GGA-PBE gives TaNbAsP [No. 44] (-1% biaxial strain in the (001) plane) a unit-cell edge length a of 3.341 Å, a b-axis lattice constant of 3.398 Å, a lattice constant c of 11.70 Å, a density of 9.495 g/cm^3, an average nearest-neighbor distance ⟨dNN⟩ of 2.552 Å and a minimum distance from As to its nearest neighbors of 2.597 Å.
PBE+D3(BJ) gives ordered Sb2Se1.5Te1.5 [No. 31] (+1% biaxial strain in the (010) plane) a hole effective mass (harmonic mean over directions) of 0.721 m_e, an energy relative to the unstrained structure of 1.275 meV atom⁻¹ and a mean in-plane stress σ∥ (positive = tensile) of 0.724 GPa.
AM05 predicts that InBN2 [R3m] (at 2.5 GPa) has an effective mass of electrons of 0.18 m_e.
PET-OMat-S (machine-learned potential) predicts that WRu3 [No. 221] has an isotropic aggregate VP of 5.950 km/s, a polycrystalline shear wave velocity of 3.321 km/s and a θD from elastic constants of 452.8 K.
LDA predicts that Cd3HgS3Se [P3m1] has a Hill-averaged shear modulus GH of 15.32 GPa, a Young's modulus (Voigt–Reuss–Hill average) of 42.55 GPa, an elastic modulus C11 of 84.89 GPa, an elastic modulus C12 of 55.36 GPa and an elastic modulus C13 of 49.29 GPa.
rSCAN predicts that sodium thallide (NaTl) [No. 65] (remark: doubtful: it includes the strain energy of another functional's geometry) has an E − E(Fd-3m ordering) of 33.23 meV atom⁻¹.
revPBE predicts that KYPt2Sb2 [Pmm2] has a mean density of states in a window of roughly ±0.2 eV centred on EF of 0.336 states/eV per atom.
PET-OMat-S (machine-learned potential) gives NbMo3S8 [Pm] (remark: doubtful: it includes the strain energy of another functional's geometry) a heat of formation of -0.7 eV/atom.
B3LYP gives cubic strontium zirconium oxide (at 5 GPa) a theoretical minimum direct band gap of 5.634 eV.
GGA-PBEsol gives HgZnSe2 [P3m1] (+1% uniaxial strain along [0001]) a unit-cell edge length a of 4.132 Å, a lattice constant c of 6.946 Å, a density of 6.856 g/cm^3, an average nearest-neighbor distance ⟨dNN⟩ of 2.508 Å, a minimum distance from Se to its nearest neighbors of 2.450 Å and a d_max from Se to its first coordination shell of 2.634 Å.
GGA-PBEsol gives marcasite-type ruthenium diantimonide (-2% biaxial strain in the (001) plane) an energy relative to the unstrained structure of 19.00 meV atom⁻¹ and a mean in-plane stress σ∥ (positive = tensile) of -7.448 GPa.
MACE-MPA-0 (machine-learned potential) predicts that ordered GaSb0.5As0.5 [No. 115] (+3% biaxial strain in the (100) plane) has an energy relative to the unstrained structure of 15.47 meV atom⁻¹ and a mean in-plane stress σ∥ (positive = tensile) of 2.987 GPa.
Experiment gives Ta (Im-3m) a volume of 18.01 Å³/atom (diffraction). LDA predicts that bcc tantalum metal has an atomic volume of 17 A^3/atom.
GGA-PBEsol predicts that Zr2AlN [P63/mmc] has a mean density of states in a window of roughly ±0.2 eV centred on EF of 0.380 states/eV per atom.
LDA predicts that MnVO4 [P21/c] (+0.8% biaxial strain in the (010) plane) has a mean density of states in a window of roughly ±0.4 eV centred on EF of 0.514 states/eV per atom, a spin polarisation of the electronic states near the Fermi level of 1.55 % and a largest on-site spin moment of 2.766 μB.
EAM (force field) gives Co3Au3Al2 [No. 69] (remark: without LO-TO splitting) a highest phonon wavenumber at q = 0 (without LO–TO splitting) of 298 1/cm.